Computed values

crystal	symmetry	case	theory	remark	result	experiment
Bi₂SrO₄	No. 12	-	HSE06 hybrid DFT	-	theoretical direct gap Eg^dir 3.84 eV	-
Al₄GeP₃ (114) surface	No. 115	-	GGA-PBEsol	-	surface energy 0.91 J m-2	-
TaGaCs₂Se₄S	No. 5	-	r²SCAN+rVV10	-	net magnetic moment μ 0.00 μB/atom	-
Pb₂In₂LaK (001) surface	No. 139	-	r²SCAN+rVV10	-	E_vac − EF 2.05 eV	-
Mo₂SmTlO₈	No. 60	-	r²SCAN+rVV10	-	formation energy -2.46 eV/atom	-
TiBa₂O₄	No. 139	-	r²SCAN+rVV10	-	cell volume per atom 15.1 Å³ per atom	TiBa2O4 (P21/c): volume = 17.61 Å³/atom (diffraction)
Co₂MnSc	No. 225	-	r2SCAN meta-GGA	-	highest magnetic moment on any atom 3.24 Bohr magnetons; magnetic polarization J 0.98 T; unsigned degree of spin polarisation at EF 42 %; FM stabilisation energy against the most favourable competing order 72 meV per magnetic atom	-
hibonite (Al₁₂CaO₁₉)	-	-	r2SCAN meta-GGA	-	cell volume per atom 9.1 Å³ per atom	-
AgZnSiO₅B	No. 82	-	HSE06 hybrid DFT	-	theoretical direct gap Eg^dir 3.91 eV	-
ordered In₀.₅Ga₁.₅O₃	No. 2	-	r2SCAN meta-GGA	-	formation energy -2.02 eV/atom	-
Cd₇PbCl₁₂F₆	No. 149	-	HSE06+D3	-	theoretical fundamental gap including spin–orbit effects 3.16 eV; theoretical density 4.59 g/cm3; decomposition energy ΔEd (compound minus competing phases) 32 meV/atom	-
Sr₃BO₃P	No. 194	-	r²SCAN+rVV10	-	modulus of rigidity (G) 43 GPa; Young's modulus 104 GPa	-
Hf₃U₄P₈	No. 166	-	r2SCAN meta-GGA	-	net magnetic moment μ 0.00 μB/atom	-
As₂O₃	No. 56	-	r2SCAN meta-GGA	-	cell volume per atom 16.2 Å³ per atom	As2O3 (P21/c): volume = 16.25 Å³/atom (100 K, diffraction)
NaSrAlH2F4	P321	-	r²SCAN+rVV10	-	formation energy -2.69 eV/atom	-
MgLuLiN₂	No. 156	-	r2SCAN meta-GGA	-	theoretical density 6.80 g/cm3; decomposition energy ΔEd (compound minus competing phases) 40 meV/atom; cohesive energy 4.69 eV/atom	-
alpha-Zr	No. 194	no spin	r2SCAN meta-GGA	-	formation energy 0.01 eV/atom	-
AlNaO₂	No. 8	-	r2SCAN meta-GGA	-	formation energy -2.77 eV/atom	AlNaO2 (Pna21): formation enthalpy = -1133 kJ/mol, or -2.936 eV/atom (298 K)
Zr5Al2C3	R-3m	-	r2SCAN meta-GGA	-	net magnetic moment μ 0.00 μB/atom	-
Ga₃ZnHgAs₃Se₂	No. 8	-	r2SCAN meta-GGA	-	theoretical density 5.96 g/cm3; decomposition energy ΔEd (compound minus competing phases) 21 meV/atom; cohesive energy 2.90 eV/atom	-
Zr₆FeBr₁₂ (101̄0) surface	No. 148	-	r²SCAN+rVV10	-	E_vac − EF 3.59 eV	-
TaHfB₂C	No. 160	-	a learned potential, on a structure that the potential relaxed and DFT didn't	-	MLIP-relaxed volume (no DFT relaxation) 10.35 Å³ per atom; ΔEf with both energy and relaxation from an ML potential instead of DFT -0.903 eV/atom; MLP-predicted formation energy with respect to competing phases for a structure relaxed by the MLP only, without DFT 37 meV/atom	-
RbClO4	P-3m1	(10-10) surface	r²SCAN+rVV10	about 1.0 eV less on a face of like energy; the crystal distorts in a learned potential	ionisation potential from a semi-local functional 7.80 eV; semilocal electron affinity χ = E_vac − EC 1.33 eV	-
W₁₁OsO₃₆	No. 99	-	HSE06 hybrid DFT	-	theoretical density 6.98 g/cm3; decomposition energy ΔEd (compound minus competing phases) 24 meV/atom	-
Ti₁₂HfGe₁₁O₄₈	No. 65	-	r2SCAN meta-GGA	-	cell volume per atom 10.1 Å³ per atom	-
SnCs₆O (011̄5) surface	No. 160	-	r²SCAN+rVV10	-	surface energy 0.18 J m-2	-
Mg2NiW2TeO12	P2/c	neutral O vacancy, O-rich	HSE06 hybrid DFT	-	formation energy E_f 2.29 eV	-
CuInTe2	I-42d	-	HSE06 hybrid DFT	-	net magnetic moment μ 0.00 μB/atom	-
Mg₂CaSe₃ (101̄2) surface	No. 164	-	r²SCAN+rVV10	-	valence band maximum below the vacuum level 5.27 eV	-
Cs₆SbTe₅O₁₁F₇	No. 1	-	r²SCAN+rVV10	-	net magnetic moment μ 0.00 μB/atom	-
Nb₂TeBr₃ (111) surface	No. 12	-	r²SCAN+D4	-	surface energy 0.20 J m-2	-
Al₂BaC₂	No. 139	-	r2SCAN meta-GGA	-	theoretical density 4.59 g/cm3; decomposition energy ΔEd (compound minus competing phases) 17 meV/atom; cohesive energy 5.10 eV/atom	-